Calculations on RbLiH2 (P4/mmm, #123) with TPSS (remark: doubtful) yield a hole effective mass m_h* harmonically averaged over directions of 0.748 m0.

With PBEsol, we obtain for Sc2InAlN4 (Pmmm) (at 15 GPa) a hole effective mass m_h* harmonically averaged over directions of 0.438 m0.

Calculations on AuB3As3 (Pm) with PBE yield a mass density of 5.774 g/cm3, a mean nearest-neighbour (NN) spacing of 1.905 Å, a cell parameter a of 5.995 Å, a b-axis lattice constant of 4.142 Å, a c of 6.048 Å and a conventional unit cell angle β of 119.6 deg.

With PBEsol, we obtain for La3AlO6 (Pm, #6) (remark: doubtful: it relaxed to a cell whose proportions differ from the given one's by over 8%) a cell volume per atom of 14.4 Å³/atom.

With PBE, we obtain for B2AlSb3 (Imm2, #44) (remark: without LO-TO splitting) a highest-frequency Γ mode without LO–TO splitting of 546 1/cm.

With PBEsol, we obtain for InS (P63mc, #186) a cell volume per atom of 26.7 Å³/atom. Experimentally, InS (Pnnm) has a volume of 23.29 Å³/atom (diffraction).

With GLLB-SC, we obtain for rutile MgF2 (P42/mnm) a calculated bandgap energy of 12.46 eV. Experiment gives it a band gap of 12.2 eV.

Calculations on InGaS2 (R3m, #160) with PBE+D3(BJ) yield a calculated minimum vertical band gap of 0.956 eV.

Calculations on hexagonal CdTe (at 1.5 GPa) with PET-OMat-S+D3(BJ) (machine-learned potential) (remark: without LO-TO splitting) yield a highest-frequency Γ mode without LO–TO splitting of 157 1/cm. Measurements on CdTe (F-43m) at ambient pressure find a highest zone-centre phonon of 141 cm⁻¹ (Raman scattering).

With MACE-MPA-0 (machine-learned potential), we obtain for Mg3CO (Cmme, #67) an incompressibility of 78 GPa.

Calculations on eta-AuSn4 (Ccce, #68) with LAK (remark: doubtful: it includes the strain energy of another functional's geometry) yield a formation energy per atom of 0.23 eV per atom. Experiment gives AuSn4 (η, Aea2) a formation enthalpy of -38.7 kJ/mol (273 K).

With LAK, we obtain for CoAg2Al2 (R-3m, #166) (non-spin-polarized) a density of states N(E) averaged over approximately E_F ± 0.4 eV of 0.570 states/eV per atom.

With PBE, we obtain for Pb2NbZrO6 (Fm-3m) a density of states N(E) averaged over approximately E_F ± 0.2 eV of 0.405 states/eV per atom.

Calculations on Cs3MgCl5 (I4/mcm, #140) with PBEsol yield a calculated minimum vertical band gap of 4.510 eV.

Calculations on rock salt PbTe (Fm-3m, #225) with rev-vdW-DF2 yield a cell volume per atom of 36.0 Å³/atom. Experimentally, it has a volume of 33.90 Å³/atom (diffraction).

With MACE-MPA-0 (machine-learned potential), we obtain for L12 Pd3Pt an incompressibility of 175 GPa.

With PBEsol, we obtain for Cu2InAlTe4 (I-4, #82) (uniaxially strained by +1.2% along [110]) a calculated minimum vertical band gap of 0.526 eV.

Calculations on Ta2WMoC4 (Amm2, #38) (+3% biaxial strain in (010), no Poisson relaxation) with PBE yield a calculated bandgap energy of 0.00 eV.

With LDA, we obtain for antiperovskite MgCCo3 (non-spin-polarized) a density of states N(E) averaged over approximately E_F ± 0.4 eV of 0.986 states/eV per atom.

Calculations on Hf5N5O2 (C2/m, #12) with r2SCAN yield a cell parameter a of 10.35 Å, a b-axis lattice constant of 3.051 Å, a c of 9.062 Å, a mass density of 11.98 g/cm3, a mean nearest-neighbour (NN) spacing of 2.160 Å and a conventional unit cell angle β of 105.5 deg.

With MACE-MPA-0+D3(BJ) (machine-learned potential), we obtain for NaAgCl2 (P4/mmm, #123) a G_VRH of 12.37 GPa, a Hill-averaged Young's modulus of 33.30 GPa, a C11 of 50.97 GPa, a C12 of 34.04 GPa, a C13 of 22.41 GPa and a C33 of 63.73 GPa.

With LDA, we obtain for Sn2F3I (Cmcm, #63) (uniaxially strained by +1% along [100]) a hole effective mass m_h* harmonically averaged over directions of 0.569 m0, a strain-induced change in total energy of 0.520 meV/atom and a uniaxial normal stress (compression negative) of 0.805 GPa.

Calculations on Mg4MnN4 (P-43m, #215) with PET-OMat-S (machine-learned potential) yield a polycrystalline longitudinal sound velocity of 7.604 km/s, a transverse acoustic velocity v_T in polycrystalline form of 3.951 km/s and a Θ_D (elastic) of 567.1 K.

With LDA, we obtain for YCo5 (P6/mmm, #191) a total magnetic moment per atom of 1.09 μB per atom. In the lab, YCo5 (P6/mmm) shows a saturation moment per atom of 1.37 μB (CaCu5 type, 1.4 K).